First-principles data

[r²SCAN+rVV10] Mg3Se2Te in Cmcm: volume = 22 Å³/atom
[r²SCAN+rVV10] SSe2Zn3 in Imm2: volume = 21 Å³/atom
[r2SCAN] AsPd8 in Cmmm: volume = 15 Å³/atom
[r2SCAN] RbInO2 in Pna21: volume = 20 Å³/atom
[r2SCAN] VS in Imm2: volume = 17 Å³/atom; vs experimental value: VS (P63/mmc): volume 14.21 Å³/atom (diffraction)
[r2SCAN] Al2LuO6Y in P2_1/m: volume = 10 Å³/atom
[r²SCAN+rVV10] Al2O3 (alumina) in P-3m1, non-spin-polarized: volume = 10 Å³/atom; vs experimental value: Al2O3 (R-3c): volume 8.47 Å³/atom (diffraction)
[r²SCANh] ZnWN2 in P63/mmc: volume = 10 Å³/atom
[HSE06+D3] LiBiF6 (lithium hexafluorobismuthate) in R-3: volume = 13 Å³/atom
[r2SCAN] AgGaGe2O6 in C2/c: volume = 12 Å³/atom
[r2SCAN] Pt2CoGa in I4/mmm: volume = 14 Å³/atom
[r²SCAN+rVV10] SiO2 in C2: volume = 15 Å³/atom; vs experimental value: SiO2 (P3121): volume 12.58 Å³/atom (diffraction)